First-principles data

montebrasite (AlHLiO5P), P-site Ge (Ge_{P}), 1 in 4 / r²SCAN+D3(BJ) / theoretical largest Eg near the Fermi energy: 5.875 eV / theoretical gap between the highest occupied and lowest unoccupied levels: 0.201 eV
tetragonal Cl6K2MnNa (space group I4/m, #87) / hybrid DFT (HSE06) / theoretical largest Eg near the Fermi energy: 1.946 eV / theoretical gap between the highest occupied and lowest unoccupied levels: 1.896 eV / largest single-site spin moment (m_max): 3.836 Bohr magnetons
monoclinic ordered In1.5Al0.5Se3 (space group Cm, #8) / DD-r²SCANH / theoretical largest Eg near the Fermi energy: 1.375 eV / theoretical gap between the highest occupied and lowest unoccupied levels: 1.375 eV
monoclinic Al2B5N7 (space group Cm, #8), neutral N vacancy (V_{N}) (site 1 of 4), 70-atom cell / DD-r²SCANH / theoretical largest Eg near the Fermi energy: 1.953 eV / theoretical gap between the highest occupied and lowest unoccupied levels: 1.567 eV / net magnetic moment of the simulation cell (spin only): 1 Bohr magnetons / largest single-site spin moment (m_max): 0.130 Bohr magnetons
tetragonal GeSe2 (germanium(IV) selenide) (space group I-42d, #122), Ge-site Cu (Cu_{Ge}), 1 in 10 / hybrid DFT (HSE06) / theoretical largest Eg near the Fermi energy: 1.677 eV / theoretical gap between the highest occupied and lowest unoccupied levels: 0.000 eV [expt.: undoped GeSe2 (amorphous): optical gap = 2.18 eV (298 K, Tauc gap)]
orthorhombic CdTe3Zn2 (space group C222_1, #20), Zn-site Ga (Ga_{Zn}) (site 2 of 2), 1 in 8 / hybrid DFT (HSE06) / theoretical largest Eg near the Fermi energy: 1.136 eV / theoretical gap between the highest occupied and lowest unoccupied levels: 0.000 eV
AgInTe2 (space group P-4m2), neutral Te vacancy, 32-atom cell / hybrid DFT (HSE06) / theoretical largest Eg near the Fermi energy: 0.868 eV / theoretical gap between the highest occupied and lowest unoccupied levels: 0.868 eV [expt.: undoped AgInTe2 (I-42d): band gap = 1.0 eV (bulk)]
Mg2Cd2Zn3O7 (space group R3m), neutral Cd vacancy (site 2 of 2), 42-atom cell / r²SCAN+rVV10 (remark: doubtful: the moment doesn't fit the electron count, so bands are partly filled on this k-mesh) / theoretical largest Eg near the Fermi energy: 0.597 eV / theoretical gap between the highest occupied and lowest unoccupied levels: 0.000 eV
Hf3SiO8 (space group P-43m), Bi substituting for Si, 1 in 4 / optB86b-vdW / theoretical largest Eg near the Fermi energy: 2.067 eV / theoretical gap between the highest occupied and lowest unoccupied levels: 0.189 eV
orthorhombic La2STe2 (space group Cmc2_1, #36), Te-site Se (Se_{Te}) (10-fold site), 1 in 12 / DFT (r2SCAN) / theoretical largest Eg near the Fermi energy: 1.604 eV / theoretical gap between the highest occupied and lowest unoccupied levels: 1.604 eV
Ba5Nb4O15 (space group P-3m1), P substituting for O (site 3 of 3), 1 in 15 / DD-r²SCANH / theoretical largest Eg near the Fermi energy: 0.606 eV / theoretical gap between the highest occupied and lowest unoccupied levels: 0.000 eV [expt.: undoped Ba5Nb4O15 (P-3m1): band gap = 3.59 eV (powder, UV-vis diffuse reflectance)]
monoclinic BeP2 (beryllium diphosphide) (space group C2/c, #15) / DD-RSH-CAM / theoretical largest Eg near the Fermi energy: 1.597 eV / theoretical gap between the highest occupied and lowest unoccupied levels: 1.597 eV
monoclinic Ge4SeSn2Te5 (space group Pm, #6) / r²SCANh (remark: doubtful) / theoretical largest Eg near the Fermi energy: 0.474 eV / theoretical gap between the highest occupied and lowest unoccupied levels: 0.474 eV
defect chalcopyrite cadmium aluminum selenide (space group I-4, #82) / DFT (r2SCAN) / theoretical largest Eg near the Fermi energy: 2.647 eV / theoretical gap between the highest occupied and lowest unoccupied levels: 2.647 eV [expt.: band gap = 3.07 eV (single crystal, 85 K, transmittance and reflectance)]
chalcopyrite silver thioaluminate, Al-site Ni (Ni_{Al}), 1 in 10 / hybrid DFT (HSE06) / theoretical largest Eg near the Fermi energy: 1.516 eV / theoretical gap between the highest occupied and lowest unoccupied levels: 1.306 eV / net magnetic moment of the simulation cell (spin only): 3 Bohr magnetons / largest single-site spin moment (m_max): 1.683 Bohr magnetons [expt.: undoped AgAlS2 (chalcopyrite, I-42d): band gap = 3.13 eV]
Nb2Co2GaSb (space group I-42d), Hf substituting for Nb, 1 in 8 / DFT (r2SCAN) / theoretical largest Eg near the Fermi energy: 1.038 eV / theoretical gap between the highest occupied and lowest unoccupied levels: 0.000 eV
B2S2O9, neutral O vacancy (site 5 of 5) in a sheet, 52-atom cell / HSE12s / theoretical largest Eg near the Fermi energy: 8.070 eV / theoretical gap between the highest occupied and lowest unoccupied levels: 8.070 eV
Ga3SSeTe, Ga-site Al (Al_{Ga}) (next to 1 Ga, 1 S and 2 Te) in a sheet, 8.33% Al / hybrid DFT (HSE06) / theoretical largest Eg near the Fermi energy: 2.302 eV / theoretical gap between the highest occupied and lowest unoccupied levels: 2.302 eV
monoclinic BaK2S4Th (space group P2/m, #10) / mTASK / theoretical largest Eg near the Fermi energy: 4.121 eV / theoretical gap between the highest occupied and lowest unoccupied levels: 4.121 eV
Pt3PdSe8, sheet / HSEsol / theoretical largest Eg near the Fermi energy: 1.404 eV / theoretical gap between the highest occupied and lowest unoccupied levels: 1.404 eV
MgZn5SSe5 (space group Pm), neutral Se vacancy (site 2 of 5), 24-atom cell / N12-SX / theoretical largest Eg near the Fermi energy: 2.091 eV / theoretical gap between the highest occupied and lowest unoccupied levels: 2.091 eV
tetragonal HgO2Rb2 (space group I4/mmm, #139), Hg-site Ga (Ga_{Hg}), 1 in 9 / r²SCAN+rVV10 / theoretical largest Eg near the Fermi energy: 1.667 eV / theoretical gap between the highest occupied and lowest unoccupied levels: 0.386 eV
cubic WO3 (tungstia) (space group Pm-3m, #221), W-site Pt (Pt_{W}), 25% Pt / DD-PBE0 / theoretical largest Eg near the Fermi energy: 1.722 eV / theoretical gap between the highest occupied and lowest unoccupied levels: 0.000 eV / net magnetic moment of the simulation cell (spin only): 2 Bohr magnetons / largest single-site spin moment (m_max): 0.574 Bohr magnetons [expt.: undoped WO3 (phase not stated): band gap = 2.8 eV (indirect, approximate)]
Ga2Mg2S2Se3, 2D sheet / HISS / theoretical largest Eg near the Fermi energy: 2.138 eV / theoretical gap between the highest occupied and lowest unoccupied levels: 2.138 eV
trigonal F6InNaTi (space group P312, #149), neutral O interstitial (O_{i}), 27-atom cell / MS2 / theoretical largest Eg near the Fermi energy: 2.692 eV / theoretical gap between the highest occupied and lowest unoccupied levels: 2.692 eV
alpha-quartz germanium(IV) oxide (space group P3_121, #152), Ge-site Cd (Cd_{Ge}), 11.1% Cd / rVV10 / theoretical largest Eg near the Fermi energy: 2.451 eV / theoretical gap between the highest occupied and lowest unoccupied levels: 0.259 eV [expt.: undoped GeO2 (hexagonal, quartz type, P3121): band gap = 6.6 eV]
α-gallium sesquioxide, Ga-site Hf (Hf_{Ga}), 6.25% Hf / vdW-DF-C09 / theoretical largest Eg near the Fermi energy: 2.574 eV / theoretical gap between the highest occupied and lowest unoccupied levels: 0.000 eV [expt.: undoped Ga2O3 (α, corundum, R-3c): band gap = 5.1 eV]
clausthalite (lead monoselenide) / optB88-vdW / theoretical largest Eg near the Fermi energy: 0.403 eV / theoretical gap between the highest occupied and lowest unoccupied levels: 0.403 eV [expt.: band gap = 0.28 eV (300 K)]
MnMoO6Te, 2D sheet / DFT (PBEsol) / theoretical largest Eg near the Fermi energy: 0.911 eV / theoretical gap between the highest occupied and lowest unoccupied levels: 0.911 eV
6H-carborundum / hybrid DFT (HSE06) / theoretical largest Eg near the Fermi energy: 2.950 eV / theoretical gap between the highest occupied and lowest unoccupied levels: 2.950 eV [expt.: band gap = 3.0 eV (6H, 298 K)]
Li6CuB4O10 (space group P1), neutral Cu-on-B antisite (site 2 of 4), 42-atom cell / hybrid DFT (HSE06) (remark: doubtful) / theoretical largest Eg near the Fermi energy: 2.570 eV
Sn2Ge3STe4 (space group Cm) / hybrid DFT (HSE06) / theoretical largest Eg near the Fermi energy: 0.800 eV / theoretical gap between the highest occupied and lowest unoccupied levels: 0.800 eV